When GaBAsSb [R3m] (+0.8% (0001) biaxial strain) is calculated with PBEsol, the elastic constant C33 is 186.7 GPa, the elastic constant C44 is 48.97 GPa, the strain energy E_s is 1.308 meV atom⁻¹, the average in-plane normal stress (+ tensile, − compressive) is 1.512 GPa, the Poisson's ratio from the Hill-averaged bulk and shear moduli is 0.207 and the longitudinal sound speed in the polycrystalline material is 5.253 km s⁻¹. We ran PBEsol on Si2N2O [Cmc21] (at 12 GPa) and found that its volume per atom is 10.7 Å³ per atom. As measured, Si2N2O (Cmc21) at ambient pressure has a volume of 11.70 Å³/atom (diffraction). We ran PET-OMAD-S (machine-learned potential) on AlYN2 [P3m1] and found that its elastic constant C44 is 14.17 GPa, its Poisson's ratio from the Hill-averaged bulk and shear moduli is 0.404, its longitudinal sound speed in the polycrystalline material is 6.155 km s⁻¹, its speed of sound (shear waves, polycrystal) is 2.474 km s⁻¹ and its Debye temperature (elastic) is 345.2 K. We ran LDA on ZnTe [F-43m] (-2.4% (001) biaxial strain) and found that its hole eff. mass (directional harmonic avg.) is 0.171 mₑ. Experiment gives unstrained ZnTe (zincblende, F-43m) a hole mass of 0.68 m_e (300 K). We ran PET-OMAD-S (machine-learned potential) on InB2P3 [I-4m2] and found that its compression modulus is 116 GPa. We ran RPBE on AlInMgO4 [R3m] and found that its hole eff. mass (directional harmonic avg.) is 2.774 mₑ. When BaS [Fm-3m] (lattice fixed to that of PbS) is calculated with PBE (remark: without LO-TO splitting), the highest optical phonon frequency at Γ is 208 cm^-1. Measurements on unstrained BaS (NaCl type, Fm-3m) find a zone-centre TO phonon of 158 cm⁻¹. We ran PBEsol on TiHf2C2N [P-3m1] and found that its compression modulus is 264 GPa. When wurtzite AgBr [P63mc] is calculated with PBEsol, the elastic constant C33 is 43.10 GPa, the elastic constant C44 is 3.48 GPa, the Poisson's ratio from the Hill-averaged bulk and shear moduli is 0.448, the longitudinal sound speed in the polycrystalline material is 2.787 km s⁻¹, the speed of sound (shear waves, polycrystal) is 0.853 km s⁻¹ and the Debye temperature (elastic) is 94.30 K. Measurements on AgBr (Fm-3m) find a Poisson's ratio of 0.399, a longitudinal speed of sound of 2.9 km/s and a Debye temperature of 144 K (298 K, calorimetric, room temperature fit). When Nb [Im-3m] is calculated with PBEsol, the volume per atom is 17.5 Å³ per atom. Experiment gives it a volume of 17.98 Å³/atom (diffraction). When zinc blende AlAs (uniaxial strain ∥ [110]: -2.4%) is calculated with GW (G0W0 from PBEsol), the theoretical bandgap energy is 1.76 eV. When unstrained AlAs (F-43m) is measured, the band gap is 2.16 eV (298 K). We ran PBEsol on alpha-MoB2 [P6/mmm] and found that its Debye temperature (elastic) is 766.5 K. As measured, MoB2 (phase not stated) has a Debye temperature of 534 K (calorimetric, low-temperature heat capacity). We ran LDA on WTaSi4 [Cmmm] and found that its density of states within about 0.2 eV of the Fermi energy is 0.236 states/eV per atom. We ran vdW-DF-cx on gamma-VH2 and found that its volume per atom is 6.1 Å³ per atom. Experiment gives it a volume of 6.49 Å³/atom (diffraction). We ran r²SCAN on AlAg [P-3m1] (remark: doubtful) and found that its density of states within about 0.2 eV of the Fermi energy is 0.232 states/eV per atom. When GaYN2 [P-4m2] (-3% (001) biaxial strain) is calculated with LDA, the m_e* is 0.24 mₑ. When orthorhombic CaCl2 [Pnnm] is calculated with LDA (VWN), the theoretical bandgap energy is 5.19 eV. Measurements on it find a band gap of 10.5 eV (single crystal, XPS and quantum yield). We ran PET-OMat-S (machine-learned potential) on InAlP2 [P-4m2] (-3.6% uniaxial strain along [100]) and found that its volume per atom is 23.0 Å³ per atom. We ran WC on RuW3 [Pm-3m] and found that its density of states within about 0.2 eV of the Fermi energy is 0.956 states/eV per atom and its average electron speed at the Fermi level is 5.936 10⁵ m/s. When zinc blende CdSe (under biaxial strain of +1% in the (001) plane, other dimensions fixed) is calculated with PBE, the hole eff. mass (directional harmonic avg.) is 0.154 mₑ, the strain energy E_s is 1.867 meV atom⁻¹ and the average in-plane normal stress (+ tensile, − compressive) is 0.992 GPa. Experiment gives unstrained CdSe (P63mc) a hole mass of 0.6 m_e. When ordered Ge0.75Si0.25 [P3m1] (-1.5% (0001) biaxial strain) is calculated with GFN1-xTB (tight binding) (remark: doubtful: the gap is so narrow that the bands may be crossed or inverted), the theoretical direct gap E_g,dir is 0.349 eV. We ran PBEsol on ordered Mg3Sb1.5As0.5 [Cm] and found that its speed of sound (shear waves, polycrystal) is 1.917 km s⁻¹ and its Debye temperature (elastic) is 220.7 K. We ran LDA on CuAl [P4/nmm] and found that its density of states within about 0.2 eV of the Fermi energy is 0.219 states/eV per atom and its average electron speed at the Fermi level is 9.786 10⁵ m/s. We ran PBEsol on L21 InCu2Ti and found that its compression modulus is 135 GPa.